Computed values

* monoclinic Ag2MgS2 (P2_1/c): PBEsol shear modulus (Hill average) 12.47 GPa, Young's modulus (Hill average) 35.25 GPa, Poisson's ratio (Hill average) 0.414, longitudinal speed of sound in a polycrystal 4.010 km/s, transverse speed of sound in a polycrystal 1.537 km/s, elastic Debye temperature 194.0 K
* tetragonal AgCo3Al4 (P4/mmm): PET-OMat-S (machine-learned potential) shear modulus (Hill average) 72.49 GPa, Young's modulus (Hill average) 185.1 GPa, elastic constant C11 237.4 GPa, elastic constant C12 93.36 GPa, elastic constant C13 104.8 GPa, elastic constant C33 172.7 GPa
* Cu2MnSnS4 (Aem2): SevenNet-l3i5 (machine-learned potential) shear modulus (Hill average) 15.30 GPa, Young's modulus (Hill average) 42.54 GPa, Poisson's ratio (Hill average) 0.390, longitudinal speed of sound in a polycrystal 4.424 km/s, transverse speed of sound in a polycrystal 1.881 km/s, elastic Debye temperature 231.0 K
* orthorhombic InAl2As3 (Imm2): r2SCAN shear modulus (Hill average) 39.21 GPa, Young's modulus (Hill average) 99.11 GPa, Poisson's ratio (Hill average) 0.264, Vickers hardness (empirical estimate) 5.921 GPa, longitudinal speed of sound in a polycrystal 5.248 km/s
* triclinic BeHgZn2Te2Se2 (P1): MACE-MPA-0 (machine-learned potential) shear modulus (Hill average) 23.48 GPa, Young's modulus (Hill average) 61.06 GPa, Poisson's ratio (Hill average) 0.300, longitudinal speed of sound in a polycrystal 3.716 km/s, transverse speed of sound in a polycrystal 1.985 km/s, elastic Debye temperature 222.1 K
* triclinic H3CdSI3 (P1): PET-MAD-S 1.6+D3(BJ) (machine-learned potential) shear modulus (Hill average) 4.48 GPa, Young's modulus (Hill average) 11.82 GPa, Poisson's ratio (Hill average) 0.319
* TiS2 (P63mc): rev-vdW-DF2 shear modulus (Hill average) 22.83 GPa, Young's modulus (Hill average) 57.37 GPa, elastic constant C11 134.6 GPa, elastic constant C12 25.38 GPa, elastic constant C13 12.80 GPa, elastic constant C33 41.11 GPa
* NiAs-type SnAu: PET-OMat-S (machine-learned potential) shear modulus (Hill average) 19.23 GPa, Young's modulus (Hill average) 52.64 GPa, elastic constant C11 84.11 GPa, elastic constant C12 56.48 GPa, elastic constant C13 50.04 GPa, elastic constant C33 127.1 GPa; vs experiment: Young's modulus = 87 GPa (nanoindentation)